Calculated properties

AK13 run on ferrous pyrophosphate (Fe₂P₂O₇) [C2/m, #12] finished: largest local magnetic moment (spin contribution) = 3.735 Bohr magnetons
HSEsol run on (010) Cl1 Er1 O3 Se1 surface [Pnma, #62], film 6.9 angstroms in thickness finished: largest local magnetic moment (spin contribution) = 2.955 Bohr magnetons
r2SCAN+rVV10 run on Cu2 Ge1 O4 [C2/c, #15] finished: largest local magnetic moment (spin contribution) = 0.691 Bohr magnetons; vs measured: Cu2 Ge1 O4 (I41/amd): ordered moment = 0.89 μB (for Cu, 2 K, neutron powder diffraction)
N12 run on Ba2LaRuO6 [P-1], Mg substituting for La, 1 in 4 (remark: not the ground state; doubtful: differences from other cells or methods may come from unequal k-meshes, smearings or other settings) finished: largest local magnetic moment (spin contribution) = 1.775 Bohr magnetons
HISS run on (001) Fe1 Ga1 Pt3 surface [C2/c, #15], film 8.7 angstroms in thickness (remark: doubtful: the cells may be in different spin or electronic states, so their differences needn't come from the stated change) finished: largest local magnetic moment (spin contribution) = 3.593 Bohr magnetons
HSE06 run on Mg1 Si1 Sr1 [Pnma, #62], Sc substitutional on Sr, substitution level 1/16 finished: largest local magnetic moment (spin contribution) = 0.143 Bohr magnetons
HSE12s run on Co2Pt2Ni3 [C2/m], (100) surface, 12.0 Å film (remark: doubtful: the run may have ended in a false, metastable or unconverged electronic or spin state) finished: largest local magnetic moment (spin contribution) = 2.611 Bohr magnetons
PBEsol run on europium(II) molybdate (EuMoO₄) [I4₁/a, #88], (001)-oriented surface, film 11.5 angstroms in thickness finished: largest local magnetic moment (spin contribution) = 6.589 Bohr magnetons